DFT (PBEsol) run on IrMn in P4/mmm, tetragonal finished: aggregate shear-wave velocity VS = 3.462 km/s, Debye temperature ΘD from the average sound velocity = 488.9 K
PET-OMat-S (machine-learned potential) run on Co3FeMn4 in P4/mmm, tetragonal finished: min. optical phonon freq. at Γ (imag. as negative) = 106.9 cm^-1
hybrid DFT (HSE06) run on 2H-ScCuO2 in P63/mmc finished: calculated VBM–CBM gap = 3.69 eV; vs experiment: ScCuO2 (phase not stated): optical gap = 3.3 eV
DFT-LDA run on Sc5Pt4Sn in P4/mmm finished: electronic DOS in a window of about ±0.2 eV centered on the Fermi energy = 0.665 states/eV per atom
vdW-DF3-opt2 run on Ni2AgIr4 in Imm2 finished: volume = 13.7 A^3/atom
HISS+SOC run on PTa in I41md, tetragonal, -0.8% [110] uniaxial strain finished: calculated VBM–CBM gap = 0.00 eV; vs experiment: unstrained PTa (I41md): band gap = 0 eV (metallic, no gap)
DFT (PBEsol) run on AuBaO2 in Cmmm, orthorhombic (remark: doubtful: two programs disagree under PBEsol) finished: volume = 17.3 A^3/atom
DFT (PBEsol) run on IrN2 in P21/c finished: volume = 9.0 A^3/atom
rVV10 run on C16H15 in P-1, at 1 GPa (remark: doubtful: the cell isn't fully relaxed; without LO-TO splitting) finished: maximum zone-center phonon frequency (no LO-TO splitting) = 3112 cm^-1
hybrid DFT (HSE06) run on AgLa2LiO2S2 in P-4m2, tetragonal finished: formation energy = -2.41 eV per atom
DFT (r2SCAN) run on In3AlP2Sb2 in Amm2, -1% uniaxial strain along [100] finished: E_strained − E_unstrained = 0.762 meV/atom, tension-positive uniaxial stress = -0.841 GPa
GFN1-xTB (tight binding) run on Si7Sn in P-4m2, tetragonal, in the GeSi7 lattice (remark: without LO-TO splitting) finished: maximum zone-center phonon frequency (no LO-TO splitting) = 489 cm^-1
N12 run on C3Ge2Si2Sn in P1, triclinic, (001) plane strained biaxially by +2.4%, remaining dimensions unchanged finished: E_strained − E_unstrained = 15.51 meV/atom, average in-plane stress (tensile positive) = 7.250 GPa
mBJ run on tetragonal P2Zn3, -1.2% [001] uniaxial strain finished: calculated VBM–CBM gap = 1.26 eV; vs experiment: unstrained P2Zn3 (P42/nmc): band gap = 1.5 eV
hybrid DFT (HSE06) run on AlCu2InSe4 in C2, monoclinic (remark: doubtful: it includes the strain energy of another functional's geometry) finished: energy relative to the I-42m ordering = -2.615 meV/atom
DFT-LDA run on BiClSe in P21/m, monoclinic finished: volume = 27.8 A^3/atom
hybrid DFT (HSE06) run on Ba2GePbS8Sr2 in Pm, monoclinic finished: lattice parameter a = 7.002 angstrom, lattice constant b = 6.923 angstrom, lattice constant c = 8.561 angstrom, D_calc = 4.144 g cm⁻³, mean distance to the closest neighbouring atom = 2.542 angstrom, β (conventional cell) = 107.8 °
DFT (r2SCAN) run on Bi2La2NiPd in P-6m2, hexagonal finished: volume = 25.9 A^3/atom
optB88-vdW run on high-temperature La2O6W finished: volume = 15.2 A^3/atom; vs experiment: volume = 15.04 Å³/atom (298 K, diffraction)
rVV10 run on C3H3BrN2O3 in P21/m, monoclinic, (001)-plane biaxial strain: +0.5% finished: CBM effective mass = 4.27 m₀
PET-OMat-S (machine-learned potential) run on L12 Pd3Sn, (001)-plane biaxial strain: -2% finished: volume = 16.2 A^3/atom; vs experiment: unstrained Pd3Sn (Pm-3m): volume = 15.61 Å³/atom (diffraction)
DFT (r2SCAN) run on O3RuYb in Pnma, orthorhombic finished: calculated VBM–CBM gap = 0.00 eV
WC run on NiO6ScTi2 in R3, rhombohedral finished: net spin moment = 0.10 μ_B/atom
PET-MAD-S 1.6 (machine-learned potential) run on Hf3O8Zr in Amm2, orthorhombic, (001)-plane biaxial strain: +1% finished: volume = 11.3 A^3/atom